Calculated properties

Co₂PtNiN (space group P4/mmm), under 10 GPa pressure by TM -> density of states within about 0.2 eV of the Fermi level 0.948 states/eV per atom, spin polarisation near the Fermi level -56.48 %, largest spin moment on one atom 1.524 μB
Nb₂WReSe₈ (space group Pmm2) by rVV10 -> volume 22 Å³/atom
post-perovskite Fe2O3 (space group Cmcm), +2.4% biaxial strain in the (010) plane by LDA -> density of states within about 0.2 eV of the Fermi level 1.128 states/eV per atom, spin polarisation near the Fermi level -38.09 %, largest spin moment on one atom 3.691 μB; vs expt.: unstrained Fe2O3 (α, corundum, R-3c): ordered moment 5 μB (for Fe)
Mn₃Ga (space group P6₃/mmc), under 6 GPa pressure by PBEsol (remark: not the ground state) -> density of states within about 0.2 eV of the Fermi level 1.478 states/eV per atom, spin polarisation near the Fermi level 58.44 %, largest spin moment on one atom 0.975 μB, magnetocrystalline anisotropy (positive for an easy axis) -0.161 meV/atom, magnetocrystalline anisotropy per volume (positive for an easy axis) -2.339 MJ/m³, orbital moment of the most magnetic element 0.002 μB; vs expt.: Mn3Ga (D0_22, I4/mmm) at ambient pressure: magnetic anisotropy constant 1 MJ/m³ (298 K); Mn3Ga (I4/mmm) at ambient pressure: ordered moment 3 μB (powder, for Mn, neutron diffraction)